Relaxed structures from a DFT study of Cu on Y's site in Y3Al5O12 (Ia-3d)

They can include metastable forms and reference structures, such as a clean host or a free molecule. Learned potentials proposed many of the starting structures, and made any amorphous part.

A periodic cell (Al20CuO48Y11), relaxed in DD-RSH-CAM with forces of up to 0.11 eV/Å left:
80
Lattice="6.0052 6.0052 -6.0052 6.0052 6.0052 6.0052 6.0052 -6.0052 -6.0052" pbc="T T T"
O 11.661 0.617 -10.217
Al 9.018 -2.977 -9.018
Al 10.577 -0.011 -8.968
Al 9.018 3 -8.993
Al 15.001 3.008 -8.992
O 13.21 2.418 -8.684
O 9.397 1.212 -8.412
Al 12.009 2.989 -7.517
O 8.416 3.372 -7.205
O 7.802 -0.361 -6.602
O 6.574 -4.192 -6.381
O 11.409 1.797 -6.372
O 12.599 4.199 -6.374
Al 9.013 -1.496 -6.003
Y 9.028 1.492 -6.024
Al 8.994 4.51 -5.982
Y 15.018 4.505 -5.999
O 6.591 1.786 -5.659
O 10.217 -0.369 -5.387
O 7.784 5.68 -5.423
O 13.805 6.372 -5.424
O 8.433 -2.653 -4.801
O 14.44 2.668 -4.782
O 9.585 3.356 -4.79
Y 5.97 -2.944 -4.534
Al 6.015 2.991 -4.505
Y 12.013 2.996 -4.511
O 6.371 -0.605 -4.224
O 12.345 0.624 -4.177
O 11.646 5.442 -4.225
O 8.667 1.146 -3.596
O 15.402 4.82 -3.595
Cu 7.458 6.573 -3.572
O 9.297 7.159 -3.58
O 4.792 2.425 -3.364
O 7.25 3.451 -3.375
O 13.229 8.412 -3.363
Y 4.51 0.024 -3.006
Al 7.502 -0.029 -3.001
Y 10.517 -0.045 -3.029
Al 8.95 2.89 -3.035
Y 13.547 6.009 -3.015
Al 10.542 6.084 -3.039
O 13.213 3.606 -2.654
O 4.797 -2.406 -2.642
O 10.767 2.469 -2.64
O 8.64 -1.234 -2.414
O 2.639 1.219 -2.411
O 9.512 4.74 -2.357
O 6.368 0.558 -1.801
O 11.653 6.623 -1.814
O 5.6 5.366 -1.724
Al 12.003 3.022 -1.515
Y 6.029 3.11 -1.526
Y 12.019 9.014 -1.494
O 8.427 2.656 -1.198
O 3.57 3.382 -1.225
O 9.582 8.638 -1.208
O 4.197 -0.363 -0.586
O 10.217 0.368 -0.587
O 11.4 4.242 -0.399
O 7.799 6.373 -0.431
Y 3.013 1.528 -0.076
Al 6.005 0.006 -0.021
Al 11.994 0.001 -0.015
Al 9.01 1.512 0.002
Al 6.025 6.012 -0.034
Al 12.007 6.019 -0.011
Al 9.012 7.513 0.025
Y 8.925 4.535 0.086
O 5.403 1.798 0.346
O 6.606 4.207 0.409
O 11.431 10.219 0.366
O 10.236 6.376 0.603
O 9.601 2.644 1.221
Al 6.006 2.98 1.5
O 8.643 4.806 2.426
O 4.788 3.542 2.646
Al 7.501 6.021 3.002
O 6.369 5.409 4.209

A periodic cell (Al20CuO48Y11, charge +3, atomic moments summing to 0.9 μB), relaxed in r2SCAN with forces of up to 0.32 eV/Å left:
80
Lattice="6.0052 6.0052 -6.0052 6.0052 6.0052 6.0052 6.0052 -6.0052 -6.0052" pbc="T T T"
O 11.568 0.713 -10.413
Al 10.594 -0.086 -9.204
Al 9.062 2.947 -9.01
O 13.276 2.224 -8.576
O 9.533 1.104 -8.422
Al 11.994 2.921 -7.48
O 8.467 3.304 -7.234
O 7.798 -0.352 -6.571
O 6.616 -4.194 -6.43
O 12.595 4.172 -6.386
O 11.409 1.71 -6.339
Al 9.019 -1.5 -5.986
Al 5.996 0.023 -5.993
Y 8.993 1.496 -5.962
Al 8.983 4.484 -6.007
Y 14.975 4.509 -6.039
Al 11.986 5.966 -5.98
Al 12.033 0.045 -5.737
O 6.585 1.844 -5.587
O 7.72 5.619 -5.571
O 10.249 -0.367 -5.386
O 13.785 6.369 -5.42
O 8.408 -2.648 -4.772
O 14.391 2.641 -4.773
O 9.496 3.411 -4.711
Al 5.798 3.033 -4.556
Y 6.059 -2.97 -4.543
Y 12.05 3.039 -4.48
O 6.367 -0.592 -4.217
O 11.648 5.361 -4.192
O 12.392 0.655 -4.1
O 15.416 4.737 -3.658
O 9.344 7.196 -3.61
O 8.59 1.286 -3.545
O 6.874 3.967 -3.368
O 13.269 8.385 -3.382
O 4.766 2.333 -3.342
Al 9.045 -2.951 -3.005
Y 4.502 -0.039 -2.978
Al 7.479 0.019 -2.997
Y 10.488 0.012 -2.955
Al 3 2.987 -2.988
Al 9.086 3.022 -2.953
Al 10.548 6.004 -3
Y 13.572 6 -2.988
O 4.856 -2.456 -2.663
O 10.793 2.508 -2.619
O 13.26 3.637 -2.619
O 6.18 5.005 -2.582
O 8.605 -1.223 -2.426
O 2.644 1.208 -2.361
Cu 8.046 6.506 -2.438
O 9.218 4.984 -2.336
O 6.363 0.592 -1.751
O 11.662 6.621 -1.79
Al 12.033 3.06 -1.498
Y 12.04 8.997 -1.509
Y 5.969 2.851 -1.446
O 8.373 2.696 -1.247
O 3.655 3.411 -1.211
O 9.581 8.606 -1.232
O 10.195 0.396 -0.673
O 4.206 -0.393 -0.584
O 7.714 6.405 -0.525
O 11.381 4.246 -0.37
Al 12.003 0.004 -0.097
Y 2.939 1.477 -0.029
Al 8.979 1.505 -0.037
Al 9.019 7.532 0.047
Y 8.994 4.502 0.066
O 6.538 4.247 0.34
O 11.297 10.248 0.307
O 5.373 1.756 0.432
O 10.202 6.373 0.61
O 9.624 2.603 1.195
Al 6.019 2.995 1.518
O 8.645 4.764 2.41
O 4.793 3.585 2.642
Al 7.535 5.985 3.063
O 6.348 5.353 4.189

A periodic cell (Al20CuO48Y11, charge -1, net moment 1 μB), relaxed in DD-RSH-CAM with forces of up to 0.25 eV/Å left:
80
Lattice="6.0052 6.0052 -6.0052 6.0052 6.0052 6.0052 6.0052 -6.0052 -6.0052" pbc="T T T"
O 11.69 0.604 -10.196
Al 10.573 -0.008 -8.966
O 13.225 2.419 -8.671
O 9.393 1.22 -8.43
Al 12.019 2.988 -7.511
O 8.416 3.371 -7.203
O 7.807 -0.352 -6.608
O 6.584 -4.202 -6.369
O 11.408 1.8 -6.369
O 12.602 4.202 -6.369
Al 9.015 -1.489 -6.008
Y 9.019 1.503 -6
Al 9 4.511 -5.988
Y 15.017 4.503 -5.998
O 6.584 1.781 -5.673
O 10.214 -0.363 -5.388
O 7.793 5.672 -5.42
O 13.8 6.369 -5.411
O 8.428 -2.637 -4.804
O 14.433 2.671 -4.782
O 9.61 3.369 -4.801
Y 5.984 -2.954 -4.522
Al 6.002 2.976 -4.513
Y 11.997 3 -4.503
O 6.38 -0.588 -4.222
O 12.348 0.604 -4.183
O 11.625 5.431 -4.22
O 8.67 1.181 -3.605
O 15.395 4.822 -3.588
O 9.328 7.196 -3.605
Cu 7.507 6.524 -3.519
O 4.773 2.415 -3.375
O 7.222 3.43 -3.391
O 13.224 8.416 -3.364
Al 3.013 -2.991 -3.006
Y 4.51 0.017 -3.019
Al 7.512 0.002 -3.005
Y 10.509 0.015 -3.015
Al 8.981 3.027 -3.001
Al 15.016 3.026 -3.009
Al 10.444 5.965 -2.993
Y 13.512 6.017 -3.011
O 4.808 -2.407 -2.638
O 10.804 2.386 -2.638
O 13.211 3.607 -2.649
O 8.649 -1.214 -2.408
O 2.63 1.219 -2.415
O 9.416 4.725 -2.366
O 6.365 0.558 -1.798
O 11.627 6.592 -1.818
O 5.596 5.37 -1.722
Al 12.003 3.007 -1.513
Y 6.035 3.096 -1.544
Y 12.007 9.001 -1.497
O 8.401 2.617 -1.2
O 3.565 3.374 -1.219
O 9.592 8.646 -1.204
O 4.199 -0.361 -0.594
O 10.215 0.366 -0.553
O 11.448 4.223 -0.37
O 7.791 6.394 -0.424
Y 8.979 4.543 -0.094
Al 5.995 0.006 -0.009
Al 12.004 -0.002 -0.001
Y 3.023 1.523 -0.045
Al 9.003 1.516 0.017
Al 6.031 6.005 -0.024
Al 12.008 6.013 -0.022
Al 9.011 7.518 0.027
O 5.408 1.802 0.339
O 6.611 4.204 0.386
O 11.427 10.213 0.364
O 10.238 6.377 0.588
O 9.605 2.666 1.204
Al 6.01 2.988 1.49
O 8.649 4.805 2.447
O 4.798 3.558 2.64
Al 3.007 3.006 3.006
Al 7.498 6.009 3.003
O 6.363 5.412 4.219

A periodic cell (Al20CuO48Y11, charge +1, atomic moments summing to 0.9 μB), relaxed in r2SCAN:
80
Lattice="6.0052 6.0052 -6.0052 6.0052 6.0052 6.0052 6.0052 -6.0052 -6.0052" pbc="T T T"
O 11.605 0.671 -10.303
Al 10.565 0.01 -9.066
Al 9.018 2.97 -8.988
O 13.252 2.544 -8.622
O 9.413 1.178 -8.394
Al 11.998 3.007 -7.496
O 8.421 3.346 -7.221
O 7.773 -0.36 -6.612
O 6.623 -4.203 -6.404
O 11.423 1.768 -6.374
O 12.597 4.216 -6.351
Al 8.993 -1.504 -6.029
Al 11.982 -0.004 -5.969
Y 8.997 1.499 -6.012
Al 9.022 4.49 -6.013
Y 15.014 4.498 -6.013
Al 12 5.983 -5.976
O 6.605 1.819 -5.61
O 7.766 5.617 -5.55
O 10.222 -0.372 -5.442
O 13.794 6.356 -5.388
O 8.39 -2.606 -4.807
O 14.413 2.605 -4.823
O 9.596 3.37 -4.773
Y 6.051 -3.039 -4.489
Y 12.022 3.007 -4.504
Al 5.995 3.059 -4.502
O 6.358 -0.585 -4.217
O 12.402 0.596 -4.235
O 11.606 5.389 -4.184
O 9.416 7.299 -3.676
O 8.617 1.232 -3.601
O 15.418 4.78 -3.609
O 4.828 2.4 -3.364
O 13.228 8.388 -3.355
O 7.239 3.7 -3.319
Al 8.997 -2.991 -3.017
Y 4.503 -0.023 -2.981
Al 7.496 -0.004 -3.003
Y 10.508 -0.006 -2.998
Al 3.021 2.992 -3.012
Al 9.036 2.965 -3.002
Y 13.512 5.992 -2.991
Al 10.455 6.06 -3.015
O 4.781 -2.407 -2.63
O 10.796 2.44 -2.632
O 13.245 3.608 -2.645
O 8.653 -1.19 -2.398
O 2.65 1.213 -2.419
O 9.291 4.839 -2.372
Cu 7.506 5.327 -2.326
O 6.378 0.596 -1.769
O 5.721 5.371 -1.837
O 11.605 6.608 -1.778
Y 5.975 2.891 -1.45
Al 12.025 3.026 -1.501
Y 12.01 9.013 -1.498
O 8.415 2.637 -1.211
O 3.632 3.37 -1.22
O 9.628 8.642 -1.238
O 7.773 6.319 -0.698
O 4.227 -0.374 -0.598
O 10.221 0.372 -0.628
O 11.381 4.22 -0.369
Al 9.017 7.503 -0.058
Al 12.018 0.013 -0.012
Y 2.958 1.486 0.031
Al 9.001 1.479 0.001
Al 11.992 6.012 0.009
Y 9.038 4.451 0.111
O 5.409 1.766 0.406
O 6.597 4.211 0.365
O 11.39 10.243 0.363
O 10.185 6.365 0.601
O 9.601 2.594 1.234
Al 6.011 2.999 1.521
O 8.635 4.769 2.405
O 4.791 3.627 2.629
Al 7.518 6.003 3.005
O 6.361 5.398 4.191

A periodic cell (Al20CuO48Y11, charge -1, atomic moments summing to 1 μB), relaxed in r2SCAN:
80
Lattice="6.0052 6.0052 -6.0052 6.0052 6.0052 6.0052 6.0052 -6.0052 -6.0052" pbc="T T T"
O 11.676 0.622 -10.21
Al 10.579 -0.012 -8.963
O 13.239 2.402 -8.654
O 9.402 1.222 -8.416
Al 12.015 2.982 -7.506
O 8.405 3.375 -7.209
O 7.802 -0.358 -6.623
O 6.6 -4.212 -6.381
O 11.392 1.79 -6.371
O 12.613 4.208 -6.376
Al 9.016 -1.488 -6.009
Y 9.02 1.502 -6.001
Al 9.003 4.505 -5.983
Y 15.013 4.512 -5.996
O 6.6 1.779 -5.668
O 10.222 -0.37 -5.374
O 7.779 5.654 -5.404
O 13.79 6.375 -5.395
O 8.413 -2.625 -4.794
O 14.418 2.667 -4.78
O 9.627 3.371 -4.79
Y 5.994 -2.962 -4.522
Al 6 2.982 -4.513
Y 11.998 3 -4.503
O 6.386 -0.597 -4.226
O 12.355 0.617 -4.191
O 11.616 5.416 -4.223
O 8.663 1.191 -3.618
O 15.404 4.815 -3.602
Cu 7.506 6.563 -3.559
O 9.341 7.208 -3.623
O 4.767 2.4 -3.381
O 7.226 3.451 -3.397
O 13.233 8.4 -3.371
Al 3.016 -2.994 -3.007
Y 4.503 0.016 -3.017
Al 7.51 0.007 -3.002
Y 10.509 0.011 -3.012
Al 8.981 3.03 -2.997
Al 15.014 3.025 -3.007
Al 10.44 5.962 -2.989
Y 13.512 6.017 -3.012
O 4.808 -2.395 -2.633
O 10.796 2.373 -2.631
O 13.216 3.623 -2.643
O 8.638 -1.218 -2.391
O 2.622 1.226 -2.403
O 9.423 4.719 -2.346
O 6.366 0.579 -1.791
O 11.619 6.606 -1.811
O 5.59 5.351 -1.715
Al 12.002 3.008 -1.513
Y 6.039 3.091 -1.539
Y 12.01 9.001 -1.508
O 8.386 2.608 -1.205
O 3.578 3.376 -1.223
O 9.611 8.645 -1.208
O 4.2 -0.368 -0.606
O 10.223 0.374 -0.572
O 11.435 4.227 -0.371
O 7.787 6.401 -0.447
Y 8.974 4.544 -0.086
Al 5.992 0.006 -0.007
Al 12.001 -0.005 -0.006
Y 3.014 1.522 -0.039
Al 9.002 1.513 0.018
Al 6.032 6.002 -0.025
Al 12.009 6.012 -0.02
Al 9.013 7.518 0.023
O 5.39 1.794 0.35
O 6.627 4.21 0.397
O 11.407 10.217 0.365
O 10.246 6.386 0.604
O 9.623 2.655 1.211
Al 6.011 2.987 1.492
O 8.646 4.795 2.426
O 4.79 3.576 2.631
Al 3.011 3.011 3.01
Al 7.502 6.006 2.998
O 6.375 5.396 4.223
